* PdRh2B2 (Cc): r2SCAN electrons per atom (filled shells, Rh 4d) 8.2, band centre from the Fermi level (filled shells, Rh 4d) -2.86 eV, electrons per atom (filled shells, Pd 4d) 9.1, band centre from the Fermi level (filled shells, Pd 4d) -3.68 eV, electrons per atom (filled shells, B 2p) 2.3, band centre from the Fermi level (filled shells, B 2p) -4.89 eV
* C11H9FN2O3 (P-1): r²SCAN+rVV10 hole mass (along a) 5.2 m_e
* CdPr (Pm-3m): r2SCAN plasma frequency 4.06 eV, rms Fermi velocity 4.57 ×10⁵ m/s, resistivity times mean free path 15.0 ×10⁻¹⁶ Ω m², spin polarisation of current -25 %
* MnPd3O8 (R-3m): HSE06 calculated band gap 3.1 eV
* Ir3Ni (I4/mmm): r2SCAN elastic constant (C11) 493 GPa, elastic constant (C12) 245 GPa, elastic constant (C13) 242 GPa, elastic constant (C33) 524 GPa, elastic constant (C44) 215 GPa, elastic constant (C66) 210 GPa
* SnIrRhHf (F-43m): r2SCAN energy of formation -0.7 eV per atom
* PuLi7O6 (R3): r²SCAN+U site moments (Pu) 2.76 μB
* C2H8NBr (P21/m): r²SCAN+rVV10 quadrupole coupling size (Br) 44.8 MHz, highest NQR line (Br) 23.3 MHz
* Sr2MgAs2 (Cmc21): r²SCAN+rVV10 elastic constant (C44) 25.9 GPa, elastic constant (C55) 36.9 GPa, elastic constant (C66) 34.9 GPa
* AlAuMoTi (Pmmm): r2SCAN resistivity times mean free path along worst axis 20.8 ×10⁻¹⁶ Ω m²
* CuNi6Fe (P4/mmm): r2SCAN plasma frequency 6.12 eV, rms Fermi velocity 4.58 ×10⁵ m/s, resistivity times mean free path 8.12 ×10⁻¹⁶ Ω m², lowest plasma frequency 6.09 eV, highest plasma frequency 6.13 eV, resistivity times mean free path along best axis 7.83 ×10⁻¹⁶ Ω m²
* Mo2NdTlO8 (P4/nnc): r2SCAN mean Bader basin volume (Tl) 29.4 Å³, mean Bader basin volume (Nd) 16.1 Å³, mean Bader basin volume (Mo) 10.6 Å³, mean Bader basin volume (O) 15.4 Å³
* Zn4O3S (I-42m): r2SCAN electrons per atom (filled shells, Zn 3d) 9.9, band centre from the valence band top (filled shells, Zn 3d) -5.18 eV, electrons per atom (filled shells, O 2p) 5.4, band centre from the valence band top (filled shells, O 2p) -3.14 eV, electrons per atom (filled shells, S 3p) 5.3, band centre from the valence band top (filled shells, S 3p) -2.34 eV
* AuInP2 (C2/m): r2SCAN resistivity times mean free path along worst axis 23.8 ×10⁻¹⁶ Ω m²
* CrVO4-type indium phosphate: r2SCAN bulk modulus 101 GPa [experimental value: bulk modulus 97 GPa (powder, synchrotron XRD in a diamond anvil cell)]
* Ta3NbGe2C2 (P3m1): r2SCAN unscreened plasma energy of free electrons 4.64 eV, least unscreened plasma energy over polarisations 4.51 eV, lowest plasmon 21.40 eV, plasmonic quality −ε1/ε2 at 633 nm 0.03, sunlight absorbed by an opaque piece 43 %, daylight through a 10 nm film 24 %